DFT results

formula  symmetry  system  functional  volume [Å³/atom]  expt.
C2FeMg2Ni4Rh  I4/mmm, #139  -  PET-OMat-S (machine-learned potential)  11.4  -
palladium  Fm-3m, #225  -  GGA-PBEsol  14.5  volume 14.75 Å³/atom (diffraction)
LaNaNi4Si2  P-6m2, #187  -  LDA  16.4  -
yttrium orthoaluminate  R-3c, #167  +0.5% uniaxial strain along [0001]  GGA-PBE  10.4  unstrained YAlO3 (P63/mmc): volume 12.34 Å³/atom (diffraction)
ordered InSb0.875As0.125  R3, #146  -  GGA-PBEsol  30.5  -
ordered Ge0.3Si0.7  I-4m2, #119  -  GGA-PBEsol  20.8  -
S5Ta2  Cmmm, #65  at 1.5 GPa  LDA  22.6  -
CGe3  P-4m2, #115  -  GFN1-xTB (tight binding)  18.3  -